Calculated properties

According to PET-OMat-S+D3(BJ) (machine-learned potential), BaCu2Te2 (space group I4/mmm) (remark: without LO-TO splitting) has a highest-frequency Γ mode without LO–TO splitting of 142 1/cm.
According to B1WC, MgZnSe2 (space group P3m1) (-2% uniaxial strain along [0001]) has a calculated minimum vertical band gap of 2.573 eV.
At the HSE06 hybrid DFT level, LiKS (space group #187) shows a calculated Eg of 3.67 eV.
When PtMn (P4/mmm) is measured, the ordered moment is 4.3 μB (powder, for Mn, 295 K, neutron diffraction). According to GGA-PBEsol, PtMn (space group Pm-3m) (remark: not the ground state) has an average DOS within approximately ±0.2 eV of the Fermi level of 0.612 states/eV per atom, a mean Fermi velocity ⟨vF⟩ of 5.629 10⁵ m/s, a spin polarization P close to the Fermi level of -40.70 % and a largest local spin magnetic moment μ_spin of 3.840 μ_B.
According to r2SCAN+D3(BJ), H6O2ICl (space group #160) (under biaxial strain of -2% in the (0001) plane) (remark: without LO-TO splitting) has a highest-frequency Γ mode without LO–TO splitting of 3028 1/cm.
According to PET-MAD-S 1.6 (machine-learned potential), Ag2KSbCl6 (space group #148) has an incompressibility of 15 GPa.
In the lab, unstrained Y2O3 (Ia-3) shows a highest zone-centre phonon of 592 cm⁻¹ (powder, Raman). According to GGA-PBEsol, hexagonal yttrium(III) oxide (space group #164) (+0.75% [1-100] uniaxial strain) (remark: without LO-TO splitting) has a highest-frequency Γ mode without LO–TO splitting of 506 1/cm.
According to r2SCAN meta-GGA, AlInMgS4 (space group #82) has a cell volume per atom of 24.1 Å^3/atom.